Computed values

We ran r2SCAN meta-GGA on KTlSn2Br6 [R3] (remark: doubtful: it relaxed to a cell whose proportions differ from the given one's by over 8%) and found that its mean electron effective mass is 0.62 electron masses.

When Pb4SSeTe2 [Pmm2] is calculated with PET-MAD-S 1.6 (machine-learned potential), the volume is 31.7 Å³ per atom.

When HgHfCl6 [R-3] is calculated with HISS, the computed band gap is 3.98 eV.

We ran r2SCAN+SOC on Hg2SnGeAs4 [I-42m] and found that its formation energy is -0.02 eV per atom.

We ran MACE-MPA-0+D3(BJ) (machine-learned potential) on RbK4AuAs2 [R-3m] and found that its elastic constant C44 is 2.56 GPa and its Poisson's ratio (Hill average) is 0.358.

When KCdP [P4/nmm] is calculated with HSE06 hybrid DFT, the computed smallest direct gap is 1.232 eV.

When LaCu2Al [P6_3/mmc] is calculated with MS0, the formation energy is -0.36 eV per atom.

When titanium disulphide (TiS2) [Pa-3] is calculated with DFT (PBEsol), the volume is 17.4 Å³ per atom. In experiments on TiS2 (C2/m), the volume is 39.12 Å³/atom (diffraction).

When magnesium orthovanadate (Mg3V2O8) [Cmce] (+3.6% axial strain along [001] at fixed cross-section) is calculated with DFT (PBEsol) (remark: without LO-TO splitting), the highest zone-center phonon frequency is 899 cm⁻¹.

We ran GW (G0W0@r2SCAN) on Bi3SbO2Te4 [Cm] and found that its computed smallest direct gap is 1.320 eV.

We ran DFT-LDA on AlNi2In [P6_3/mmc] and found that its computed band gap is 0.00 eV.

When In4Te3N [Pm-3m] is calculated with DFT (PBEsol), the density of states within about 0.4 eV of the Fermi level is 0.406 states/eV per atom, the shear modulus (Hill average) is 21.89 GPa, the Young's modulus (Hill average) is 57.82 GPa, the highest zone-centre vibration of the computed cell is 159.1 cm⁻¹, the Poisson's ratio (Hill average) is 0.321 and the longitudinal speed of sound in a polycrystal is 3.478 km/s.